Computed values

chalcopyrite LiInTe2, using the r2SCAN-rVV10 relaxed structure by G₀W₀@HSE06 -> calculated bandgap 2.87 eV [measured: band gap = 1.5 eV (tetragonal, direct)]
cubic EuTiO3 by vdW-DF3-opt2 -> a-axis lattice constant 3.896 Å [measured: a = 3.905 Å (cubic perovskite)]
C40 VSi2 in P6422 by DFT (LDA) -> a-axis lattice constant 4.492 Å, cell length c 6.274 Å [measured: a = 4.571 Å (hexagonal)]
rhombohedral Na3Li(SO4)2·6H2O in R3c by DFT (PBEsol) -> elastic stiffness coefficient c33 54.2 GPa, elastic stiffness coefficient c44 14.1 GPa, elastic stiffness coefficient c66 16.7 GPa
NiB in Cmcm by HSE06+D3 -> heat of formation -0.29 eV atom⁻¹ [measured: formation enthalpy = -46.4 kJ/mol (orthorhombic, 298 K)]
cubic SrTiO3 by DFT (PBEsol) -> calculated bandgap 1.85 eV [measured: band gap = 3.3 eV (cubic perovskite, indirect, approximate)]
m-GaTe by r2SCAN+D4 -> V/N 30.7 A^3/atom [measured: volume = 29.94 Å³/atom (diffraction)]
orthorhombic perovskite LaInO3 by AM05 -> a-axis lattice constant 5.944 Å, b-axis lattice constant 8.230 Å, cell length c 5.703 Å [measured: a = 5.92, b = 8.2, c = 5.71 Å (polycrystal, 95% dense, powder X-ray diffraction, on the paper's own axes)]
C16 Zr2Ni in I4/mcm by optB86b-vdW -> V/N 18.0 A^3/atom [measured: volume = 18.47 Å³/atom (diffraction)]
NaCl-type KBr by BLYP -> ν_TO(Γ) 92.2 cm⁻¹ [measured: zone-centre TO phonon = 113 cm⁻¹ (infrared reflectivity oscillator fit)]
orthorhombic NaMgF3 in Pnma, at the r2SCAN geometry by RPA (remark: on PBEsol's orbitals, and not r²SCAN's) -> K_0 77 GPa [measured: bulk modulus = 81 GPa (orthorhombic perovskite, powder, XRD equation of state)]
half-Heusler HfNiSn in F-43m by PET-OMat (a learned potential that was trained on PBE), at its own relaxed structure and not DFT's -> V/N 18.9 A^3/atom [measured: volume = 18.77 Å³/atom (diffraction)]
C15 CePt2 by PBE+D3 -> V/N 18.9 A^3/atom
bcc Fe in Im-3m by PBE+D3 -> isotropic modulus of rigidity 99.4 GPa, orientation-averaged Young's modulus 258 GPa, aggregate Poisson's ratio 0.298, elastic stiffness coefficient c11 309 GPa, elastic stiffness coefficient c12 165 GPa, elastic stiffness coefficient c13 165 GPa [measured: shear modulus = 81.6 GPa (293 K, soft), Young's modulus = 211.4 GPa (293 K, soft iron), Poisson's ratio = 0.293 (293 K, soft), C11 = 237 GPa (α, single crystal), C12 = 141 GPa (α, bcc, single crystal, 298 K)]
LaOBr in P4/nmm by DFT (r2SCAN) -> a-axis lattice constant 4.156 Å, cell length c 7.600 Å [measured: a = 4.14, c = 7.36 Å (PbFCl type)]
monoclinic KPb2Cl5 in P21/c by hybrid DFT (HSE06) (remark: it relaxed far from the starting structure) -> calculated min. direct gap 4.77 eV [measured: band gap = 4.79 eV (monoclinic)]